Simulation summary

YGe3 [Cmcm], (130) surface / r²SCAN / E_vac − E_F 4.0 eV
Fe3SnGe [R-3m], (10-11) surface / r²SCAN / E_vac − E_F 4.6 eV
B6Mg2Rh (041) surface [Pbam, orthorhombic] / r²SCAN / E_vac − E_F 4.1 eV
AlFe3Sc2 (11-22) surface [P6_3/mmc, hexagonal] / r²SCAN / E_vac − E_F 3.7 eV
Cu4MnTh (100) surface [F-43m, cubic] / r²SCAN / E_vac − E_F 4.0 eV
Pt2TaW2 (110) surface [P4/mmm, tetragonal] / r²SCAN / E_vac − E_F 4.9 eV
NNi3Sn (210) surface [Pm-3m, cubic], non-spin-polarized / r²SCAN / E_vac − E_F 4.5 eV
CoFe2Mn (111) surface [I4/mmm, tetragonal] / r²SCAN / E_vac − E_F 4.3 eV
SrInNb2O6 [Fm-3m], (211) surface / r²SCAN / E_vac − E_F 3.5 eV
Nb3O7 (001) surface [C2/m, monoclinic] / r²SCAN / E_vac − E_F 3.0 eV
YZr2 [P6/mmm], (11-21) surface / r²SCAN / E_vac − E_F 3.2 eV
Pd4Y3 (14-50) surface [R-3, rhombohedral] / r²SCAN / E_vac − E_F 3.5 eV
Cd2LuRh2 (001) surface [I4/mmm, tetragonal] / r²SCAN / E_vac − E_F 3.6 eV
CMoN3Si2 (100) surface [Pnma, orthorhombic] / r²SCAN / E_vac − E_F 5.9 eV
Ca5Ge3Y (111) surface [Cccm, orthorhombic] / r²SCAN / E_vac − E_F 2.6 eV
tetragonal Pt2Si (112) surface / r²SCAN / E_vac − E_F 5.2 eV; vs lab value: Pt2Si (I4/mmm): work function = 5.17 eV (photoemission in ultrahigh vacuum)
AcGa2 (10-11) surface [P6/mmm, hexagonal] / r²SCAN+rVV10 / E_vac − E_F 3.5 eV
CoSiTa (013) surface [Pnma, orthorhombic], non-spin-polarized / r²SCAN / E_vac − E_F 4.5 eV
full-Heusler AlCo2Fe (331) surface / r²SCAN / E_vac − E_F 4.5 eV
KNb2O5 (010) surface [Cmcm, orthorhombic] / r²SCAN / E_vac − E_F 0.9 eV
AlRe2 (110) surface [I4/mmm, tetragonal] / r²SCAN / E_vac − E_F 4.7 eV
Cu4Hf3Sn4 (210) surface [P-43m, cubic] / r²SCAN / E_vac − E_F 4.2 eV
As2HfMn (11-20) surface [P3m1, trigonal] / r²SCAN / E_vac − E_F 4.8 eV
PdSnTe [P213], (100) surface / r²SCAN / E_vac − E_F 4.7 eV